DFT results

ZnCo4Zr (No. 216) by r²SCAN → electrons per atom (filled shells, Zr 4d) 3.4, band centre from the Fermi level (filled shells, Zr 4d) -2.79 eV, electrons per atom (filled shells, Co 3d) 7.8, band centre from the Fermi level (filled shells, Co 3d) -2.72 eV, electrons per atom (filled shells, Zn 3d) 9.9, band centre from the Fermi level (filled shells, Zn 3d) -7.45 eV
Au2ZnF8 (No. 14) by r2SCAN+SOC → r2SCAN gap with the coupling 2.22 eV
Li2VBr2Cl2 (Cmmm) by r2SCAN+U → field gradient Vzz (Cl) 2.00 ×10²¹ V/m², field gradient's asymmetry (Cl) 0.02, quadrupole coupling size (Cl) 3.94 MHz, highest NQR line (Cl) 1.97 MHz
PtRuNiNb (No. 47) by r²SCAN → formation energy -0.44 eV per atom
GaCuTe2 (No. 160) by r2SCAN+rVV10 → bulk modulus 55 GPa; vs observed: GaCuTe2 (I-42d): bulk modulus 51.5 GPa (from speeds of sound)
VNb2Se4 (No. 12) by r²SCAN → log moment slope with log volume 0.84, hydrostatic bulk modulus 85.0 GPa
PtTiCa (No. 129) by r²SCAN → absorption of a small sphere in water (400 to 700 nm) 20 μm²/μm³, absorption of a small sphere in water (700 to 1350 nm) 7.2 μm²/μm³
Na4PoSe (No. 123) by r2SCAN+rVV10 → distance to the next valence band 0.00 eV
MgZnV2O6 (Cm) by r2SCAN+U shifted to the HSE06 gap → onset of direct absorption at 1 per μm 3.33 eV, calculated onset above band gap 0.16 eV, onset of direct absorption at 10 per μm 4.05 eV, direct absorption at 589 nm 0.00 per μm, efficiency of an ideal solar cell 0.5 μm thick by direct absorption 1.8 %
La6P2TeSe3 (C2/m) by r2SCAN+rVV10 → elastic constant (C11) 164 GPa, elastic constant (C12) 23.9 GPa, elastic constant (C13) 29.2 GPa, elastic constant (C22) 124 GPa, elastic constant (C23) 70.4 GPa, elastic constant (C33) 116 GPa
RhY2 (No. 62) by r²SCAN → states at the Fermi level per eV per atom of its element (Y 4d) 1.04, states at the Fermi level per eV per atom of its element (Rh 4d) 0.24
HoSmBr3 (No. 12) by r2SCAN+rVV10 shifted to the HSE06 gap (remark: 4f levels left out) → calculated onset above band gap 0.21 eV, onset of direct absorption at 10 per μm 1.43 eV, direct absorption at 589 nm 22 per μm, efficiency of an ideal solar cell 0.5 μm thick by direct absorption 26.8 %